First-principles data

Within WC, Mg$_2$Zn$_3$Te$_5$ [#119] is found to have a cell volume per atom of 30 A^3/atom. Within r2SCAN, SrHfF6 [R-3m] is found to have a cell volume per atom of 14 A^3/atom. Experimentally, SrHfF6 (P21/c) has a volume of 15.94 Å³/atom (293 K, diffraction). Within PBEsol, Li$_2$HgBr$_4$ [#121] (under an applied pressure of 0.5 GPa) (remark: without LO-TO splitting) is found to have an ω$_{max}$(Γ) of 334 cm^-1. Bi$_2$OS$_2$ [#129] ((001) in-plane biaxial strain of +3%, no out-of-plane cell relaxation) was studied in rVV10 (remark: without LO-TO splitting), where its ω$_{max}$(Γ) equals 419 cm^-1. B2 CoAl [#221] (strained +3% in shear between [001] and [110]) was studied in LDA, where its lowest q = 0 optical phonon frequency ν$_{opt}$ (minus sign if imaginary) equals 329.3 cm^-1. Within PET-OMat-S (machine-learned potential), CsKSe [R-3m] is found to have a lowest q = 0 optical phonon frequency ν$_{opt}$ (minus sign if imaginary) of 38.07 cm^-1. Within LDA, Hf$_2$NbAlC$_4$ [#47] is found to have an average DOS within approximately ±0.2 eV of the Fermi level of 0.137 states/eV per atom. Within r2SCAN, LaCu$_2$Ga [#166] is found to have a cell volume per atom of 19 A^3/atom.